Crystal & Symmetry & Theory & Atomic volume [Å3/atom] & measured \\
\hline
Pd3PtAl4 & R3 & DFT-r2SCAN & 14.4 & - \\
La3GeSi & Pmmn & DFT-r2SCAN & 28.5 & - \\
Zr5BSb3 & P63/mcm & DFT-r2SCAN & 20.1 & - \\
La3Pd2ZnIn3 & P-62m & DFT-r2SCAN & 24.3 & - \\
KPaSb2 & R-3m & r2SCAN+rVV10 & 35.5 & - \\
YbNi4Ga & Cmmm & DFT-r2SCAN & 13.7 & - \\
CaCo6Ge6 & Immm & DFT-r2SCAN & 13.5 & - \\
K3MnNp2Te6 & C2/m & r2SCAN+rVV10 & 34.8 & - \\
Cs2AgCuF6 & I4/mmm & r2SCAN+U & 16.6 & - \\
CsKIn2I8 & R-3 & r2SCAN+rVV10 & 46.3 & - \\
C7H13IO5 & C2 & r2SCAN+rVV10 & 9.4 & - \\
HfZnSi & Pnma & DFT-r2SCAN & 15.8 & - \\
Sr2GdTaO6 (strontium gadolinium tantalate) & C2/m & DFT-r2SCAN & 14.4 & - \\
Gd2Be2GeSi & P-6m2 & DFT-r2SCAN & 18.2 & - \\
LaMg2Ni & Cmcm & DFT-r2SCAN & 22.3 & volume 22.75 Å³/atom (diffraction) \\
Hf3Ru4Zn & P4/mmm & DFT-r2SCAN & 16.0 & - \\
Ti2Mo6Al & C2/m & DFT-r2SCAN & 15.6 & - \\
PtSiS & Pbca & DFT-r2SCAN & 16.6 & - \\
Pr2Co7B3 & P6/mmm & DFT-r2SCAN & 12.1 & volume 12.15 Å³/atom (diffraction) \\
ZnCoO(PO4) & P-1 & r2SCAN+U & 10.8 & - \\
GdAuSnTe3 & Cmcm & r2SCAN+rVV10 & 29.0 & - \\
K5Eu3Cl12 & P-62m & r2SCAN+rVV10 & 29.7 & - \\
RbLiCrTe3 & P21/m & r2SCAN+rVV10 & 29.4 & - \\
Fe13Ge2 & P-1 & DFT-r2SCAN & 11.9 & - \\
C9H5Cl2NO & P2/c & r2SCAN+rVV10 & 11.3 & - \\
SrAgBrCl2 & P21/m & r2SCAN+rVV10 & 29.4 & - \\
UCo2Zn20 & Fd-3m & DFT-r2SCAN & 14.5 & - \\
HfCoCuGa & F-43m & DFT-r2SCAN & 14.2 & - \\
Pd4Pt7In & P-1 & DFT-r2SCAN & 15.5 & - \\
Pt3In & P63/mmc & DFT-r2SCAN & 16.3 & Pt3In (Pm-3m): volume 15.86 Å³/atom (diffraction) \\
Rb2NaLiTe2 & Ibam & r2SCAN+rVV10 & 34.2 & - \\
BaScF5 & C2/c & DFT-r2SCAN & 13.6 & - \\